Calculated properties

According to PBEsol, the (11-20) facet of ordered Cd0.5Hg0.5S (P3m1, No. 156) (t_film = 6.2 Å) has a theoretical bandgap of 1.66 eV.
According to PBEsol, the (11-20) facet of tantalum carbide (P63mc, No. 186) (t_film = 8.6 Å) has a theoretical bandgap of 0.00 eV.
At the WC level, the (100) facet of anti-Ruddlesden–Popper Ca4As2O (t_film = 9.0 Å) shows a theoretical bandgap of 1.11 eV.
At the HSE06@PBE level, B2PN (P-4m2, No. 115) shows a theoretical bandgap of 1.25 eV.
At the r2SCAN level, a (110) film of MnFePdSi (about 8 Å thick, with Co for the outermost Fe) shows a theoretical bandgap of 0.00 eV.
According to PBE, KAlMo2O8 (P-3m1) has a theoretical bandgap of 3.89 eV.
At the PBEsol level, the (100) facet of strontium ruthenium niobium oxide Sr2RuNbO6 (I4/m, No. 87) (t_film = 11.1 Å) shows a theoretical bandgap of 0.00 eV.
According to LDA, a 2D sheet of nickel bromide (R-3m, No. 166) (1L) has a theoretical bandgap of 0.43 eV. Measurements on NiBr2 (R-3m) find a band gap of 3.4 eV (film, 1 layer, 6 K, constant-current STS).
At the PBE level, a (110) film of NiPd (about 8 Å thick ({100} on the underlying cubic axes), with Co for the outermost Ni) shows a theoretical bandgap of 0.00 eV.
At the rev-vdW-DF2 level, a 2D sheet of boron phosphide (P-6m2, No. 187) (2L) shows a theoretical bandgap of 0.80 eV. In experiments on bulk BP (adamantine, F-43m), the band gap is 2.0 eV (300 K).
At the HSE06@PBE level, the (11-20) surface of Sn2GeSeTe2 (P3m1) (8.7 Å film) shows a theoretical bandgap of 1.08 eV.
At the PBE0 level, the copper silver iodide CuAg3I4 (P-43m, No. 215) shows a theoretical bandgap of 3.11 eV.
According to HSE06@PBE, SnSiO4 (P21) has a theoretical bandgap of 4.20 eV.
According to LDA, ReFe3 intermetallic (P63/mmc, No. 194) has a theoretical bandgap of 0.00 eV.
According to HSE06, the calcium beryllium arsenide CaBe2As2 (P-3m1, No. 164) has a theoretical bandgap of 1.24 eV.
According to r2SCAN, the (110) facet of ordered Sc0.8In0.2N (I4/mmm, No. 139) (t_film = 9.0 Å) has a theoretical bandgap of 1.25 eV.